{"compound": "Y3Au2Al7", "space_group": "R-3m", "method": "PBEsol", "volume [Å³ per atom]": 19.0}
{"compound": "HgZn3SeTe3", "space_group": "Amm2", "method": "PBEsol", "E_form [eV per atom]": -0.35}
{"compound": "Mg2Si", "space_group": "Pnma", "system": "at 8 GPa", "method": "SOGGA", "volume [Å³ per atom]": 17.3, "lab value": "Mg2Si (Fm-3m) at ambient pressure: volume 21.34 Å³/atom (diffraction)"}
{"compound": "AlGa5N5As", "space_group": "P3m1", "method": "r2SCAN", "remark": "doubtful: the k-mesh, or the interpolation on it, may be too coarse", "average DOS within approximately ±0.4 eV of the Fermi level [states/eV per atom]": 0.079}